Zn5S2Se2Te (space group R3m) by r2SCAN → theoretical VBM–CBM gap 0.80 eV
AgCNS (space group Pnnm) by PET-OMat-S (machine-learned potential) → formation energy from the elements 0.16 eV/atom [experiment: AgCNS (C2/c): formation enthalpy 88 kJ/mol (298 K)]
Ca2PF (space group Pmmn), +3% biaxial strain in the (001) plane by r2SCAN → theoretical minimum vertical band gap 1.654 eV
In3Ga3As4Sb2 (space group P3m1) by PET-MAD-S 1.6 (machine-learned potential) → lowest Γ-point phonon frequency excluding acoustic modes (imaginary reported as negative) 27.63 cm-1, average lattice thermal conductivity at 300 K 9.686 W/m-K, κph(300 K) perpendicular to the c axis 10.82 W/m-K, lattice thermal conductivity κL along c at 300 K 7.423 W/m-K, isotropic average of the lattice thermal conductivity tensor at 300 K in the absence of isotopic disorder 9.759 W/m-K
Ca2NiPtIn4 (space group Amm2) by MACE-MPA-0 (machine-learned potential) → atomic volume 22.6 Å3/atom
LaZrAu2Ge2 (space group P-3m1) by SevenNet-0 (machine-learned potential) → bulk elastic modulus 98 GPa
Sc2AuAl (space group P4/mmm) by PET-OMat-S (machine-learned potential) → lowest Γ-point phonon frequency excluding acoustic modes (imaginary reported as negative) 89.76 cm-1
HfNi6Sb (space group P4/mmm) by PET-OMat-S (machine-learned potential) (remark: without LO-TO splitting) → highest phonon wavenumber at q = 0 (without LO–TO splitting) 237 cm-1
Zr6MnIn2 (space group P-62m) by PBEsol → atomic volume 20.8 Å3/atom
Ca2H2BrI (space group P4mm) by HSEsol → theoretical minimum vertical band gap 4.747 eV
Gd2Si2O7 (space group C2/m), +0.75% biaxial strain in the (100) plane by PBEsol → lowest Γ-point phonon frequency excluding acoustic modes (imaginary reported as negative) 76.84 cm-1
PtAu2Cu9 (space group P-3m1) by BLYP → N(E) within ~0.4 eV of EF 0.288 states/eV per atom
CuHg2BSe2S2 (space group Pmn21) by r2SCAN → electron band mass 0.08 m₀
TiNb2Sn (space group P42/mmc) by PBEsol+DMFT → theoretical VBM–CBM gap 0.00 eV
In2Al5As4P3 (space group R3m) by r2SCAN → lowest Γ-point phonon frequency excluding acoustic modes (imaginary reported as negative) 35.44 cm-1, mean electronic dielectric constant ε∞ 8.496, direction-averaged n(0) 2.915
gallium(III) antimonide (GaSb) (space group Fm-3m) by PBEsol → formation energy from the elements 0.03 eV/atom [experiment: GaSb (F-43m): formation enthalpy -41.8 kJ/mol (298 K)]
Cs2ThCl4IBr (space group Cm) by PET-OMat-S (machine-learned potential) (remark: without LO-TO splitting) → highest phonon wavenumber at q = 0 (without LO–TO splitting) 276 cm-1
Sc3Bi2Se (space group Immm) by MACE-MPA-0 (machine-learned potential) → atomic volume 25.0 Å3/atom
TaPt2Ni (space group I-4m2) by PBEsol → lowest Γ-point phonon frequency excluding acoustic modes (imaginary reported as negative) 120.5 cm-1, ρab (phonon-limited, 300 K) 12.90 μΩ cm, phonon-induced electrical resistivity in the c direction at 300 K 10.58 μΩ cm, electron-phonon coupling constant λ 0.185, electronic mean free path at T = 300 K 13.48 nm
W2Al (space group I4/mcm) by SCAN+rVV10 → atomic volume 15.0 Å3/atom
dizinc stannate (Zn2SnO4) (space group Cmmm) by MACE-MPA-0 (machine-learned potential) → lowest Γ-point phonon frequency excluding acoustic modes (imaginary reported as negative) 62.52 cm-1
Ta5V (space group P4/mmm) by HSE06 (remark: without LO-TO splitting) → highest phonon wavenumber at q = 0 (without LO–TO splitting) 215 cm-1
Ta2Nb3CN4 (space group P-6m2) by PBEsol → lowest Γ-point phonon frequency excluding acoustic modes (imaginary reported as negative) 96.19 cm-1, ρab (phonon-limited, 300 K) 17.62 μΩ cm, phonon-induced electrical resistivity in the c direction at 300 K 55.05 μΩ cm, electron-phonon coupling constant λ 0.226, electronic mean free path at T = 300 K 9.406 nm
Zr2In (space group I4/mmm) by SG4 → lowest Γ-point phonon frequency excluding acoustic modes (imaginary reported as negative) 109.0 cm-1